r2SCAN meta-GGA gives an interstitial hydrogen atom (Hᵢ) in rhombohedral magnesium carbodiimide (No. 166) a binding energy of one added H atom of -2.34 eV, a volume that one added H atom takes up of 2.2 Å³ and a change of the cell's net moment with one H atom added of 1 μB.
r2SCAN meta-GGA gives C in Si(001) at +3% strain under Bi at Δμ = −0.2 eV a surface energy of 0.626 J/m², a clearing potential of -1.06 eV, a distance to a phase boundary of 0.67 eV and a segregation energy of -0.141 eV.
r2SCAN meta-GGA gives trigonal Ac₂IF₅ (No. 164) a bulk modulus of 36 GPa.
r²SCAN+rVV10 predicts that tetragonal InNdTe₄ (No. 125) has a density of 6.38 g/cm³ and an energy above competing phases of 153 meV/atom.
DFT (PBE) gives tetragonal Ru₄LaRbAs₄ (No. 123) a formation energy of -0.57 eV/atom.
the study of adsorption in BEEF-vdW (on RPBE's structures) predicts that orthorhombic Ga₂ZnRuNi₂ (001) (No. 38) has a spread of the adsorption energy of H over BEEF-vdW's ensemble of 0.09 eV, a spread of the adsorption energy of CH3 over BEEF-vdW's ensemble of 0.13 eV and a spread of the adsorption energy of H less that of CH3 over BEEF-vdW's ensemble of 0.10 eV.
PBEsol energies in the five-frequency model predicts that Al in Cu at 600 °C and −0.9 GPa (remark: positive pressure is hydrostatic tension) has an activation energy of the solute's diffusion of 2.12 eV.
r²SCAN+rVV10 predicts that trigonal Pt₄LaCs (No. 156) has a volume of 31.2 Å³/atom.
r2SCAN meta-GGA gives the (10-10) surface of 2H-SiC (P63mc) a semilocal ionisation energy of 5.81 eV and a semilocal electron affinity of 3.16 eV. Experiment gives SiC (4H, P63mc) an electron affinity of 3.2 eV. Experiment gives SiC (phase not stated) an ionisation energy of 6.5 eV (approximate value).
r2SCAN meta-GGA predicts that rhombohedral cesium hexafluoroaurate(V) (No. 166) has a magnetic moment of 0.00 μB/atom.
r2SCAN meta-GGA gives SrHgI (R-3m) a volume of 39.2 Å³/atom.
r²SCAN+rVV10 predicts that monoclinic titanium oxydibromide (No. 5) has a volume of 21.7 Å³/atom.
r2SCAN meta-GGA gives tetragonal Ru₄LuB₄ (No. 142) a volume of 11.4 Å³/atom. Measurements on Ru4LuB4 (I41/acd) find a volume of 11.43 Å³/atom (diffraction).
r2SCAN meta-GGA gives Tb2Cu7Ga3 (P2/m) a volume of 15.2 Å³/atom.
r²SCAN+rVV10 predicts that orthorhombic Ba₄Ge₄H (No. 59) has a density of 5.29 g/cm³, an energy above competing phases of -1 meV/atom, a cohesive energy of 3.77 eV/atom and a states at Fermi level of 0.17 per eV per atom.
DFT (PBEsol) gives Zr on nitride planes Al·Al·Al·Al·Ga·Ga·Ga on GaN at +0.5% strain, In in channel plane 4 (remark: planes in order from the GaN) a sheet density of 11.3 10¹²/cm², a least buckling of a nitride plane of 0.56 Å, a depth of the electron gas of 7.76 Å and a subband splitting of 0.952 eV.
r²SCAN+rVV10 gives trigonal LiSbTeO₆ (No. 149) a volume of 11.9 Å³/atom.
r2SCAN meta-GGA predicts that tetragonal CuYC (101) (No. 131) has a surface energy of 1.62 J/m2.
B3LYP-D3(BJ) saddle energies with OrbMol vibrations in transition-state theory and a hole-coating simulation predicts that Me2Ge(OMe)2 at 450 °C has a log10 of the exposure that coats the hole, in Pa·s of 5.22 and a log10 of the slower surface's coated share of -1.39.
r²SCAN+rVV10 gives hexagonal IrLi (No. 194) a formation energy of -0.20 eV/atom.
r2SCAN meta-GGA gives NiGa2 (P4/mmm) a formation energy of -0.27 eV/atom.
r²SCAN ΔSCF energy and orbital transition dipole, with a fixed refractive index gives (+1.8, +1.8)%-strained hexagonal BN with atoms B(-1,-1), B(0,0), B(1,1), N(-1,-1), N(-2,-2) and N(0,0) replaced by C, N(-1,0) by O and B(1,0) by Be a radiative lifetime of 2.93 ns.
r²SCAN+rVV10 predicts that trigonal In₃Pt₂ (10-10) (No. 164) has a surface energy of 1.28 J/m2.
the study of a defect (r²SCAN, against HSE06's band edges) predicts that an interstitial hydrogen atom (Hᵢ) in rhombohedral LuNaTe₂ (No. 166) has a defect's formation energy in mid-gap, under the growth that favours it of 1.75 eV and a formation energy of interstitial H⁺ at the valence-band top of 1.27 eV.
r2SCAN meta-GGA predicts that cubic Be₃LaN₃ (No. 223) has a density of 5.47 g/cm³, an energy above competing phases of 121 meV/atom and a cohesive energy of 5.43 eV/atom.
r2SCAN meta-GGA predicts that a scandium-on-hafnium substitution (Sc_{Hf}) in orthorhombic Hf₂ON₂ (No. 45) has a room-temperature width of the acceptor's emission band of 0.42 eV and a defect's Huang-Rhys factor of 8.0.
Quantum ESPRESSO (PBE, equivalent core) predicts that the NC–Si(μ-O)Si(O)–H dimer structure subjected to −1% strain has a N 1s shift of -1.26 eV and a Si 2p shift of the left atom of 1.66 eV.
r2SCAN meta-GGA predicts that RhCu6Au (Fm-3m) has an energy above competing phases of 13 meV/atom and a states at Fermi level of 0.44 per eV per atom.
r2SCAN meta-GGA predicts that orthorhombic Ti₄CN₆ (No. 71) (remark: the magnetic order is undecided) has a magnetic moment of 0.05 μB/atom.
HSE06 hybrid DFT gives rhombohedral MgCsH₃ (No. 166) a computed band gap of 3.67 eV.
r2SCAN meta-GGA gives L10 CdPd (100) a surface energy of 1.30 J/m2.
HSE06 hybrid DFT gives chalcopyrite SnBeAs₂ (No. 122) a computed least direct gap of 1.51 eV.